Computed values

YPt₂Au₃ [Imm2] / DFT (LDA) / calculated E_gap: 0.00 eV
SrSnSeO6 [P312] / DFT (r2SCAN) / calculated E_gap: 3.00 eV
Mn₂C [I4/mcm], on the lattice of Mn2B / rSCAN / calculated E_gap: 0.00 eV
CdS [P3221] / GW (G0W0@r2SCAN) / calculated E_gap: 1.83 eV; vs experiment: CdS (wurtzite, zincblende): band gap = 2.42 eV (300 K, direct)
rock-salt LaO [Fm-3m], +3% biaxial strain in the (001) plane, other dimensions held / DFT (r2SCAN) / calculated E_gap: 0.00 eV; vs experiment: unstrained LaO (NaCl type, Fm-3m): band gap = 0 eV (metallic, no gap)
Zr₂TiPt₃GeSi₂ [Imm2] / vdW-DF-C09 / calculated E_gap: 1.20 eV
Li₃VO₄ [C2/m] / HISS / calculated E_gap: 3.07 eV; vs experiment: Li3VO4 (Pmn21): optical gap = 3.87 eV (single crystal, UV-visible transmission edge)
RbAgS [P6₃/mmc] / hybrid DFT (HSE06) / calculated E_gap: 1.34 eV
ordered Mg₀.₅Zn₀.₅SnAs₂ [I-4], +1% biaxial strain in the (100) plane / hybrid DFT (HSE06) / calculated E_gap: 0.87 eV
GeAsSe [Pnna], +2.25% uniaxial strain along [010] / RS-DDH / calculated E_gap: 2.11 eV
Ba₂RhTaO₆ [Fm-3m] / Hartree-Fock / calculated E_gap: 13.12 eV
Al₂Se₅ [I4/m], +0.5% biaxial strain in the (001) plane / DFT (r2SCAN) / calculated E_gap: 1.90 eV
BaZnOTe [P6₃mc] / MS0 / calculated E_gap: 2.29 eV
LaLuZrGa₂ [I-4m2] / DFT (PBEsol) / calculated E_gap: 0.00 eV
SrLa₂PbO₆ [R-3], on the lattice of SrLa2SnO6 / DFT (r2SCAN) / calculated E_gap: 3.41 eV
CsH₂I [Pmmn], +2.4% biaxial strain in the (001) plane / GW (G0W0@LDA) / calculated E_gap: 6.48 eV
HgScOSe [C2/m] / hybrid DFT (HSE06) / calculated E_gap: 1.42 eV
wurtzite-derived Zn₃MoN₄, -3% biaxial strain in the (001) plane, other dimensions held / vdW-DF-cx / calculated E_gap: 2.09 eV
GaSb [Pa-3] / DFT (PBEsol) / calculated E_gap: 0.00 eV; vs experiment: GaSb (zincblende, F-43m): band gap = 0.73 eV (300 K)
GeSi2 [P-3m1], +3% biaxial strain in the (0001) plane, other dimensions held / HSE12 / calculated E_gap: 1.23 eV
Ni₂AuGa [P4/mmm] / DFT (PBEsol) / calculated E_gap: 0.00 eV
CsKNaSb [P-3m1], -4.5% uniaxial strain along [11-20] / DFT (PBEsol) / calculated E_gap: 0.45 eV
TiNi₂B₂ [I4/mmm] / rMS-RPBEl / calculated E_gap: 0.00 eV
Zr₆CN₅ [P-31m] / rSCAN / calculated E_gap: 0.00 eV
Ba₂AuP [R3m] / hybrid DFT (HSE06) / calculated E_gap: 1.28 eV
Li₃RhO₄ [Cmmm], -2% biaxial strain in the (010) plane / revPBE0 / calculated E_gap: 2.88 eV
CaMg₃As₂N₆ [P1] / hybrid DFT (HSE06) / calculated E_gap: 3.92 eV
ZnAl₂B₆ [P6/mmm], on the lattice of MgAl2B6 / HSE12s+SOC / calculated E_gap: 0.00 eV
LaThN2I [P21/m], at 2 GPa / HISS+SOC / calculated E_gap: 3.19 eV
NbMo₂Se₂Te₄ [P3m1], -4.5% biaxial strain in the (0001) plane / r2SCAN+rVV10 / calculated E_gap: 0.00 eV
TiCoSi [P4/nmm], at 10 GPa / BEEF-vdW / calculated E_gap: 0.00 eV
CdZn₂S₃ [I-4m2], +3% biaxial strain in the (001) plane / vdW-DF-cx / calculated E_gap: 1.63 eV